hexagonal KPbBi (P6₃mc, No. 186) was studied in r2SCAN meta-GGA, where its cell parameter a equals 4.687 Å, its cell parameter along the c axis equals 12.65 Å, its D_calc equals 6.281 g/cm³, its avg. NN distance rNN equals 3.244 Å and its smallest interatomic separation equals 3.086 Å.

The neutral Te vacancy (site 1 of 4) in orthorhombic ordered CdS₀.₁₂₅Te₀.₈₇₅ (Amm2, No. 38) (supercell of 32 atoms) was studied in MN12-SX, where its computed largest energy gap near the Fermi level equals 1.450 eV and its computed energy of the lowest unoccupied state relative to the highest occupied state equals 1.450 eV.

TaNO (C2/m) was studied in WC, where its computed energy gap equals 2.19 eV. As measured, it has a band gap of 2.03 eV (powder, optical).

Within HSE06 hybrid DFT, tetragonal Re₂WNi₁₂ (I4/m, No. 87) is found to have a DOS within ~0.4 eV of EF of 0.484 states/eV per atom and an alloy formation enthalpy from the I4/m parent compounds ReNi₄ and WNi₄ of -2.124 meV atom⁻¹.

Within GGA-PBEsol, the (100) facet of orthorhombic WPt₃ (Pmmn, No. 59) (4.5 Å thick film) is found to have a work function φ of 5.44 eV.

trigonal WTi₂S₆ (P3̄1m, No. 162) was studied in r2SCAN meta-GGA, where its total magnetic moment per atom equals 0.19 μB/atom.

The neutral Eu vacancy in hexagonal EuAgP (P6₃/mmc, No. 194) (relative to the pure elements, supercell of 24 atoms) was studied in r2SCAN meta-GGA, where its energy of formation equals 3.09 eV.

orthorhombic Ba₂AuSe (Pmmn, No. 59) was studied in GGA-PBEsol, where its lowest Γ-point phonon frequency excluding acoustic modes (imaginary reported as negative) equals 32.87 cm⁻¹.

O substituting for N in Co3N (P6322) (1 in 6) was studied in HSE06 hybrid DFT (remark: doubtful: the cell isn't fully relaxed), where its DOS within ~0.4 eV of EF equals 0.193 states/eV per atom, its spin polarization P close to the Fermi level equals -52.66 %, its M_tot per cell equals 35.24 μ_B and its maximum spin magnetic moment on a single atom equals 2.177 μ_B.

Zr substituting for Sc (8-fold site) in hexagonal Sc₅Si₃ (P6₃/mcm, No. 193) (on 1 of 30 sublattice sites) was studied in r²SCAN+SOC, where its DOS within ~0.4 eV of EF equals 0.619 states/eV per atom.

Within HISS, the (101̄0) facet of trigonal Hf₄In₂BN (P3̄m1, No. 164) (14.4 Å thick film) is found to have a DOS within ~0.2 eV of EF of 0.374 states/eV per atom.

Within GGA-PBEsol, a neutral Fe vacancy in FeCo5Ga2 (I4/mmm) (32-atom cell) is found to have a DOS within ~0.4 eV of EF of 0.917 states/eV per atom, a spin polarization P close to the Fermi level of -50.80 %, a M_tot per cell of 32.4 μ_B and a maximum spin magnetic moment on a single atom of 2.739 μ_B.

Sc substituting for Zr in hexagonal Zr₃TiWSi₃ (P6̄c2, No. 188) (on 1 of 12 sublattice sites) was studied in r²SCAN-L, where its DOS within ~0.4 eV of EF equals 0.565 states/eV per atom.

Within PET-OMat-S (machine-learned potential), the (101) facet of tetragonal Nb₄Sn₃ (I4/mmm, No. 139) (7.0 Å thick film) is found to have a surface energy of 1.53 J/m^2.

The (001) facet of orthorhombic BaCaSn (Pnma, No. 62) (4.8 Å thick film) was studied in GGA-PBEsol, where its surface energy equals 0.49 J/m^2.

The neutral Cu vacancy in trigonal barium cuprate (P3₁21, No. 152) (supercell of 36 atoms) was studied in r2SCAN meta-GGA, where its DOS within ~0.4 eV of EF equals 0.472 states/eV per atom.

Co substituting for Rh (site 4 of 5) in monoclinic Rh₁₀GeAs₄ (C2/m, No. 12) (on 1 of 30 sublattice sites) was studied in HSE06 hybrid DFT, where its substitution energy equals 1.73 eV.

N substituting for C (next to 6 Ti) in rhombohedral Ta₂Ti₃C₅ (R3̄m, No. 166) (on 1 of 20 sublattice sites) was studied in r²SCAN+SOC, where its DOS within ~0.4 eV of EF equals 0.260 states/eV per atom.

Within r²SCAN-L, tetragonal Ti₆Ga₂N (P4/mmm, No. 123) is found to have a DOS within ~0.4 eV of EF of 1.066 states/eV per atom.

Within v2-sregTM, a (110) surface slab of Fe₅CoNi₄ (approximately 8 Å in thickness, {310}-oriented in the parent tetragonal frame, manganese in place of the outermost iron) is found to have a work function φ of 4.14 eV.

The (101̄0) facet of trigonal Mg₃RhAg₂ (P3̄m1, No. 164) (11.8 Å thick film) was studied in r2SCAN meta-GGA, where its avg. NN distance rNN equals 2.683 Å, its distance between the top and bottom atomic planes of the slab equals 10.58 Å and its smallest interatomic separation equals 2.518 Å.

Within PET-OMat-S (machine-learned potential), orthorhombic RuSb (Pnma, No. 62) is found to have a volume per atom of 18.7 Å³/atom. Experiment gives it a volume of 18.15 Å³/atom (diffraction).

The (110) facet of cubic FeRhCoGa (F4̄3m, No. 216) (4.1 Å thick film) was studied in HISS (remark: doubtful: the cells may be in different spin or electronic states, so their differences needn't come from the stated change), where its total magnetic moment per atom equals 1.44 μB/atom.

The neutral In vacancy in cubic Rb₂LiInF₆ (Fm3̄m, No. 225) (supercell of 40 atoms) was studied in r2SCAN meta-GGA, where its M_tot per cell equals 3 μ_B and its maximum spin magnetic moment on a single atom equals 0.378 μ_B.